DFT results

r²SCAN+rVV10 predicts that MoWS₂Te₂ (space group No. 187) ([11-20], [0001] shear strain component = +2.25%) (remark: without LO-TO splitting) has a highest optical phonon frequency at Γ of 413 1/cm.
rev-vdW-DF2 predicts that Mn₂AsCl (space group No. 99) ((001) in-plane biaxial strain of +2.4%) has an a-axis length of 3.996 Å, a length of lattice vector c of 5.170 Å, a mass per unit volume of 4.430 g/cc, a mean nearest-neighbour (NN) spacing of 2.440 Å, a shortest As–neighbor distance in the first coordination shell of 2.463 Å and a distance from arsenic to the furthest atom in its first coordination sphere of 2.463 Å.
GGA-PBEsol predicts that Zr₂PbBaO₆ (space group No. 25) ((001) in-plane biaxial strain of -1%) has a theoretical bandgap energy of 3.46 eV.
LDA predicts that Zn8S7Se (space group P3m1) (+1% uniaxial strain along [0001]) has an atomic volume of 19.0 Å^3/atom.
GGA-PBEsol predicts that ZnBaSeTe (space group No. 160) has a me* of 0.12 mₑ.
HSE06@PBE predicts that NbBiBa₂O₆ (space group No. 25) has a theoretical smallest valence-to-conduction band gap at the same k-point of 3.365 eV. When NbBiBa2O6 (double perovskite, R-3) is measured, the smallest direct gap is 3.24 eV (film, UV-vis transmission and reflection).
GGA-PBE predicts that tetragonal perovskite TiPbO₃ ((110) in-plane biaxial strain of -2.4%) has a lattice strain Δd/d0 of the (110) planes of 1.097 %.
HSE06@PBE gives TaAlO₄ (space group No. 65) ([100], [001] shear strain component = +3.6%) a theoretical bandgap energy of 3.74 eV.
r²SCAN predicts that SnGeSi2O8 (space group P3) (+2.4% biaxial strain in the (0001) plane) has a me* of 0.65 mₑ.
GGA-PBE predicts that Ga₂Al₂P₃As (space group No. 6) (2 GPa) (remark: doubtful) has a me* of 0.26 mₑ.
mBJ gives TiHfO₄ (space group No. 119) a theoretical bandgap energy of 3.22 eV. In experiments on TiHfO4 (orthorhombic, Pbcn), the optical gap is 3.42 eV (film, annealed, indirect allowed transition, XPS Hf:Ti 0.38:0.62, optical absorption).
MACE-MPA-0 (machine-learned potential) gives MgSnP2 (space group I-42d) a lowest optical phonon frequency at Γ (imaginary shown as negative) of 82.70 1/cm.